When PtPbSb [P2/m] is calculated with r²SCAN, the magnetic moment per atom is 0.00 μ_B/atom. When Cu₂ScO₄ [No. 15] is calculated with r²SCAN, the bulk modulus is 187 GPa. When UCl₄F [No. 87] is calculated with r2SCAN+rVV10, the bulk modulus is 16 GPa. When the ordered Hf₀.₇₅Zr₂.₂₅O(011̄2) surface [No. 155] is calculated with r²SCAN, the E_surf is 2.08 J/m². We ran r²SCAN on TaPt8 [I4/mmm] and found that its elongation of the Wulff shape is 1.15, its equilibrium crystal shape (ECS) flatness is 1, its surface area fraction of the dominant form on the equilibrium crystal shape is 47.9 %, its area-averaged γ of the equilibrium crystal shape (ECS) is 1.96 J/m², its energy of formation for a particle 5 nanometres in size is -0.204 eV per atom and its Wulff crystal sphericity is 0.94. When the (11-1) surface of Ba3SrRu2O9 [C2/c] is calculated with r²SCAN (remark: may be polar), the E_surf is 0.97 J/m². When LaBN₂ [No. 2] is calculated with r²SCAN, the heat of formation is -1.56 eV per atom. We ran r²SCAN on Hf₃TaGa₂ [No. 42] and found that its bulk modulus is 143 GPa. When AgNi(CN)₄ [No. 63] is calculated with r2SCAN+rVV10, the magnetic moment per atom is 0.00 μ_B/atom. We ran band alignment (HSE06, as a correction to r2SCAN+rVV10) on the (0001) surface of TmHI2 [P63/mmc] and found that its energy difference EC − E(H⁺/H₂) at pH 7 (HSE06, vacuum scale) is 1.53 eV, its OER driving force of photogenerated holes at pH 7 from HSE06 is 0.89 eV and its min(HER margin, OER margin) at pH = 7 (HSE06, most stable surface) is 0.89 eV. We ran r²SCAN on the (100) surface of LiSm2IrO6 [P21/c] and found that its E_surf is 1.23 J/m². When beta-Zr₂N₂S is calculated with QSGW with the vertex, the QP energy gap at the vertex-corrected QSGW level is 1.78 eV and the smallest direct gap in vertex-corrected quasiparticle self-consistent GW is 2.96 eV. Experimentally, Zr2N2S (P63/mmc) has an optical gap of 2.9 eV (film, nanostructure, 99 nm, ellipsometry). When an interstitial H atom in Zr₄AlC₂ [No. 63] is calculated with r²SCAN, the single-atom hydrogen binding energy in the host is 1.08 eV, the relaxation volume Ω_rel of an interstitial hydrogen atom is 1.1 Å^3 and the change in total magnetization of the cell upon insertion of one H atom is 0.00 μB. When Ni₇Pt₄ [No. 2] is calculated with r²SCAN, the elongation of the Wulff shape is 1.018, the equilibrium crystal shape (ECS) flatness is 1, the surface area fraction of the dominant form on the equilibrium crystal shape is 21 %, the area-averaged γ of the equilibrium crystal shape (ECS) is 1.89 J/m², the energy of formation for a particle 5 nanometres in size is 0.119 eV per atom and the Wulff crystal sphericity is 0.91. When Pr₂NBrCl₂ [No. 72] is calculated with r2SCAN+rVV10 (remark: 4f levels left out), the theoretical electronic band gap is 3.42 eV. When BaCaZnS₃ [No. 62] is calculated with HSE, the magnetic moment per atom is 0.00 μ_B/atom. We ran r²SCAN on the (110) surface of Ti2NbTl [Cmcm] and found that its adsorption energy of intact H₂O (r²SCAN) is -0.98 eV. When scheelite-type BaMoO4 [I41/a] is calculated with HSE, the magnetic moment per atom is 0.00 μ_B/atom. We ran r²SCAN on Mn₄Ni₁₅Ga [No. 123] and found that its largest site-resolved magnetic moment is 3.54 μB, its μ0M is 1.21 T, its spin polarization ratio at the Fermi energy (absolute value) is 35 % and its energy of the lowest non-ferromagnetic order relative to the ferromagnetic state is 6 meV per magnetic atom. We ran r2SCAN+rVV10 on CaCu₄Al₈ [No. 139] and found that its V/N is 15.0 Å³ per atom. We ran r2SCAN+rVV10 on BiGaO3 [R3c] and found that its V/N is 12.0 Å³ per atom. When the Rh₄GeAs₃(011) surface [No. 6] is calculated with the study of adsorption in HSE06 (starting from r2SCAN's structures) (remark: on one of two sides that nearly tie), the HSE06 ΔE_ads(H) is -0.116 eV, the E_ads of CO (HSE06) is -1.18 eV and the ΔE_ads(H) − ΔE_ads(CO) (HSE06) is 1.06 eV. We ran r2SCAN+U on CoB₂O₄ [No. 15] and found that its bulk modulus is 195 GPa. We ran r²SCAN on the MgTa₂N₄(001) surface [No. 63] and found that its E_surf is 1.47 J/m².